- CsMnFe2F9 (space group Cmmm): DFT (r2SCAN) formation energy -2.80 eV/atom
- Cu2GaAlSe4 (space group I-4): DFT (r2SCAN) formation energy -0.66 eV/atom
- VBO₄ (space group I4̄, no. 82): DFT (PBE) magnetic moment 0.00 Bohr magnetons per atom
- CsBeIrF₆ (space group P2₁/m, no. 11): DFT (r2SCAN) formation energy -2.53 eV/atom
- CaCr₂Te₄ (space group Imma, no. 74): DFT (r2SCAN) magnetic moment 0.86 Bohr magnetons per atom
- Na₂Ag₂Ge (space group Fdd2, no. 43): DFT (r2SCAN) volume per atom 23.1 Å3/atom
- Na₃AlP₂ (space group Ibam, no. 72): r2SCAN+rVV10 magnetic moment 0.00 Bohr magnetons per atom
- Ba₃Dy₄O₉ (space group R32, no. 155): hybrid DFT (HSE06) volume per atom 17.0 Å3/atom; vs measured: Ba3Dy4O9 (R3): volume 17.13 Å³/atom (diffraction)
- Cs₂KScBr₆ (space group Fm3̄m, no. 225): r2SCAN+rVV10 formation energy -2.04 eV/atom
- Li2BeGeO4 (space group Pc): an optimally tuned hybrid (PBE-based, with a spin-orbit correction) offset of the lowest direct gap above the band gap, calculated with the optimally tuned hybrid 0.00 eV
- Ca₃SiH₂ (space group Pnma, no. 62): an optimally tuned hybrid theoretical energy gap 0.89 eV
- Ti₂Ta₃C₄S (space group P3̄m1, no. 164): r2SCAN+rVV10 formation energy -0.95 eV/atom
- Sr2YWO6 (space group P21/c): DFT (r2SCAN) largest atom-resolved magnetic moment 0.37 μB, μ_0M_s 0.00 T, energetic preference for ferromagnetism over the lowest-lying alternative ordering -4 meV per magnetic atom
- LiBO₂ (space group P2₁/c, no. 14): DFT (r2SCAN) calculated density 2.24 g/cm^3, cohesive energy (E_coh) 5.91 eV/atom; vs measured: density 2.18 g/cm³
- Ba2Fe4Cr2O11 (space group R-3c): r2SCAN+U magnetic moment 0.00 Bohr magnetons per atom
- NiBC₃N₃ (space group Imma, no. 74): DFT (r2SCAN) (remark: the magnetic order is undecided) magnetic moment 0.08 Bohr magnetons per atom
- Ca4La2CTe5 (space group P-3m1): r2SCAN+rVV10 formation energy -1.58 eV/atom
- HgInGaTe4 (space group I-4): r2SCAN+rVV10 calculated density 6.39 g/cm^3, energy above the convex hull of competing phases -4 meV per atom, cohesive energy (E_coh) 2.71 eV/atom
- ordered PbGe₀.₅Si₀.₅O₃ (space group R3̄, no. 148): r2SCAN+rVV10 bulk modulus 49 GPa
- KPt₂As₂ (space group P2₁/m, no. 11): DFT (r2SCAN) volume per atom 20.3 Å3/atom
- cubic Laves phase YCo₂, compare: mixture: PBEsol against the same mixture PBEsol energy relative to the mixture of competing phases -18 meV per atom
- YbNbO4 (space group C2/c): DFT (PBE) magnetic moment 0.17 Bohr magnetons per atom
- RuRh2AgZn4 (space group I4/mmm): DFT (r2SCAN) modulus of rigidity 67.4 GPa, Young's modulus 179 GPa
- NaCuS (space group P4/nmm), compare: mixture: DFT (PBEsol) GGA-PBEsol atomic volume 16.29 Å3/atom, PBEsol formation enthalpy ΔHf at 0 K -0.647 eV/atom
- NaW₂O₆ (space group P4/mmm, no. 123), compare: elements: DFT-LDA band gap calculated within the local density approximation 0.00 eV
- CuFeO(AsO₄) (space group C2/c, no. 15): a study of an altermagnet's splitting in HSE06 (with r2SCAN's k-mesh correction) (remark: from a coarse k-mesh) average altermagnetic spin splitting (HSE06) 0.086 eV
- RaBiO₂Br (space group Cmcm, no. 63): r2SCAN+rVV10 magnetic moment 0.00 Bohr magnetons per atom
- SrAcCo₂O₆ (space group I4̄m2, no. 119): DFT (r2SCAN) calculated density 7.65 g/cm^3, energy above the convex hull of competing phases 12 meV per atom, cohesive energy (E_coh) 5.46 eV/atom
- Fe₄As₃P₂S₃ (space group P1, no. 1): DFT (r2SCAN) calculated density 5.97 g/cm^3, energy above the convex hull of competing phases 58 meV per atom, cohesive energy (E_coh) 3.90 eV/atom
- PrNi₄Cd (space group F4̄3m, no. 216): DFT (r2SCAN) calculated density 9.13 g/cm^3, energy above the convex hull of competing phases 14 meV per atom, Fermi-level density of states 0.47 per eV per atom
- RbMn₃CrO₈ (space group R3m, no. 160): hybrid DFT (HSE06) theoretical energy gap 2.96 eV
- Ba₂Ti₅O₉ (space group Pmm2, no. 25): r2SCAN+U calculated density 5.49 g/cm^3